| Formula | Space group | System | Functional | Result | measured |
|---|---|---|---|---|---|
| delafossite YCuO2 | R-3m | +2.4% biaxial strain in the (10-10) plane | HSE06 | lattice constant a 3.495 Å; lattice constant c 17.53 Å; density 4.855 g/cm³; mean distance to the nearest neighbour 1.961 Å; shortest distance from O to its first shell of neighbours 1.857 Å; longest distance from O to its first shell of neighbours 1.857 Å | unstrained YCuO2 (3-layer polytype, R-3m): a = 3.53, c = 17.13 Å (powder) |
| AlGa₄NP₄ | #160 | - | HSE06 | lattice constant a 3.721 Å; lattice constant c 45.84 Å; density 4.022 g/cm³; mean distance to the nearest neighbour 2.232 Å; shortest distance from P to its first shell of neighbours 2.311 Å; longest distance from P to its first shell of neighbours 2.356 Å | - |
| Sc₂FeGa₄Sn₂ | #139 | biaxially strained by +0.75% in the (001) plane | r2SCAN | lattice constant a 4.253 Å; lattice constant c 18.98 Å; density 6.405 g/cm³; mean distance to the nearest neighbour 2.656 Å; shortest distance from Ga to its first shell of neighbours 2.465 Å; longest distance from Ga to its first shell of neighbours 3.037 Å | - |
| ordered InGaSn₀.₅Ge₀.₅Se₃ | #38 | - | r2SCAN | lattice constant a 5.694 Å; lattice constant b 5.686 Å; lattice constant c 17.70 Å; density 5.995 g/cm³; mean distance to the nearest neighbour 2.770 Å; shortest distance from In to its first shell of neighbours 2.845 Å | - |
| Ag₆Cu | #148 | - | r2SCAN | lattice constant a 7.566 Å; lattice constant c 6.994 Å; density 10.21 g/cm³; mean distance to the nearest neighbour 2.793 Å | - |
| InSbSSe2 | P3m1 | - | r2SCAN+D3(BJ) | lattice constant a 3.944 Å; lattice constant c 9.393 Å; density 5.597 g/cm³; mean distance to the nearest neighbour 2.727 Å; shortest distance from Sb to its first shell of neighbours 2.757 Å; longest distance from Sb to its first shell of neighbours 2.899 Å | - |
| Fe2AgAl3 | P4/mmm | - | PBEsol | lattice constant a 2.859 Å; lattice constant c 9.492 Å; density 6.433 g/cm³; mean distance to the nearest neighbour 2.502 Å | - |
| LaFeGe₃ | #107 | - | r2SCAN | lattice constant a 4.337 Å; lattice constant c 9.957 Å; density 7.318 g/cm³; mean distance to the nearest neighbour 2.467 Å | a = 4.366, c = 9.973 Å (295 K, diffraction) |
| Li₂CdSiTe₄ | #121 | uniaxial strain ε = -0.75% along [001] | HSE06 | lattice constant a 6.226 Å; lattice constant c 12.53 Å; density 4.545 g/cm³; mean distance to the nearest neighbour 2.613 Å; shortest distance from Li to its first shell of neighbours 2.720 Å; longest distance from Li to its first shell of neighbours 2.720 Å | - |
| ZrB | #62 | - | r2SCAN | lattice constant a 6.627 Å; lattice constant b 3.254 Å; lattice constant c 5.043 Å; density 6.233 g/cm³; mean distance to the nearest neighbour 2.208 Å | ZrB (Fm-3m): density 6.48 g/cm³ (X-ray density) |
| TiAsS4 | P2/m | - | r2SCAN+D3(BJ) | lattice constant a 5.730 Å; lattice constant b 3.408 Å; lattice constant c 6.087 Å; density 3.506 g/cm³; mean distance to the nearest neighbour 2.426 Å; β of the conventional cell 90.56 ° | - |
| Nb₂V₃Mo | #166 | - | r2SCAN | lattice constant a 5.123 Å; lattice constant c 12.35 Å; density 7.713 g/cm³; mean distance to the nearest neighbour 2.681 Å; shortest distance from Nb to its first shell of neighbours 2.974 Å; longest distance from Nb to its first shell of neighbours 3.137 Å | - |
| K₄Cd₄As₂BiSb | #107 | biaxially strained by -1.2% in the (110) plane | HSE06 | lattice constant a 6.655 Å; lattice constant c 16.25 Å; density 5.016 g/cm³; mean distance to the nearest neighbour 3.079 Å; shortest distance from K to its first shell of neighbours 3.495 Å; longest distance from K to its first shell of neighbours 3.805 Å | - |
| SrNiO3 | P63mc | - | HSE06 | lattice constant a 5.405 Å; lattice constant c 4.778 Å; density 5.338 g/cm³; mean distance to the nearest neighbour 2.003 Å; shortest distance from O to its first shell of neighbours 1.844 Å; longest distance from O to its first shell of neighbours 1.859 Å | - |
| Zn₃STe₂ | #21 | chemically ordered, C222 | HSE06 | lattice constant a 4.243 Å; lattice constant b 7.019 Å; lattice constant c 9.366 Å; density 5.756 g/cm³; mean distance to the nearest neighbour 2.556 Å | - |
| Na₃AlF₆ | #139 | under 5 GPa pressure | HSE06 | lattice constant a 5.852 Å; lattice constant c 7.664 Å; density 2.657 g/cm³; mean distance to the nearest neighbour 1.894 Å; shortest distance from Na to its first shell of neighbours 2.014 Å; longest distance from Na to its first shell of neighbours 2.242 Å | Na3AlF6 (cryolite, P21/c) at ambient pressure: density 3 g/cm³ (specific gravity, rounded) |
| SrMg₄O₅ | #12 | biaxially strained by +1.5% in the (001) plane | r2SCAN | lattice constant a 10.27 Å; lattice constant b 3.102 Å; lattice constant c 7.989 Å; density 3.873 g/cm³; mean distance to the nearest neighbour 2.101 Å; shortest distance from Sr to its first shell of neighbours 2.432 Å | - |
| V2ReS6 | Cm | -1.5% uniaxial strain along [010] | r2SCAN+D3(BJ) | lattice constant a 5.447 Å; lattice constant b 9.261 Å; lattice constant c 6.221 Å; density 5.309 g/cm³; mean distance to the nearest neighbour 2.328 Å; shortest distance from V to its first shell of neighbours 2.323 Å | - |
| Zr₃FeCu | #69 | - | r2SCAN | lattice constant a 5.697 Å; lattice constant b 8.914 Å; lattice constant c 14.51 Å; density 7.085 g/cm³; mean distance to the nearest neighbour 2.550 Å | - |
| GeSnSTe | P4/mmm | - | r2SCAN | lattice constant a 4.248 Å; lattice constant c 5.835 Å; density 5.535 g/cm³; mean distance to the nearest neighbour 2.918 Å; shortest distance from Sn to its first shell of neighbours 2.918 Å; longest distance from Sn to its first shell of neighbours 3.004 Å | - |
| Sr₂LuBiO₆ | #12 | biaxially strained by +1.6% in the (010) plane | HSE06 | lattice constant a 10.34 Å; lattice constant b 5.852 Å; lattice constant c 6.023 Å; density 7.304 g/cm³; mean distance to the nearest neighbour 2.198 Å; shortest distance from Lu to its first shell of neighbours 2.202 Å | - |
| TaRh | #129 | - | r2SCAN | lattice constant a 3.266 Å; lattice constant c 6.030 Å; density 14.66 g/cm³; mean distance to the nearest neighbour 2.620 Å | - |
| ordered Sn₀.₅Ge₂Si₀.₅N₄ | #82 | - | r2SCAN | lattice constant a 6.869 Å; lattice constant c 6.892 Å; density 5.611 g/cm³; mean distance to the nearest neighbour 1.815 Å | - |
| Bi₂AsS | #166 | - | r2SCAN | lattice constant a 4.047 Å; lattice constant c 22.18 Å; density 8.310 g/cm³; mean distance to the nearest neighbour 2.972 Å | - |